First-principles data

| Crystal | Space group | Theory | Average volume per atom [A^3/atom] | lab value |
|---|---|---|---|---|
| Ge2 Si1 Sr5 | I4/mcm | r2SCAN meta-GGA | 32.7 | - |
| Al1 B2 Mn5 Nb2 | P4/mbm | r2SCAN meta-GGA | 11.8 | - |
| Ca3Zn4Sn4 | Immm | r2SCAN meta-GGA | 23.2 | - |
| Mo7 Nb9 | Pm-3m | r2SCAN meta-GGA | 16.8 | - |
| Ge2 Sc1 Zr1 | P2/c | r2SCAN meta-GGA | 18.9 | - |
| Pb3 Y1 | Pm-3m | r2SCAN meta-GGA | 28.7 | volume = 27.89 Å³/atom (diffraction) |
| Ca3 O8 P2 | P21/c | r2SCAN meta-GGA | 15.7 | Ca3 O8 P2 (R-3m): volume = 11.42 Å³/atom (diffraction) |
| Pt1 Rh2 Sn4 | C2/m | r2SCAN meta-GGA | 20.4 | - |
| Ag1 Au1 Ga1 Sc1 | F-43m | r2SCAN meta-GGA | 17.5 | - |
| Li1 Na3 Np2 S6 | C2/m | r2SCAN meta-GGA | 22.5 | - |
| Hg1 Ti1 | P4/mmm | r2SCAN meta-GGA | 18.6 | volume = 18.29 Å³/atom (diffraction) |
| Ag1 Cu3 La2 Sn4 | P-4m2 | r2SCAN meta-GGA | 22.2 | - |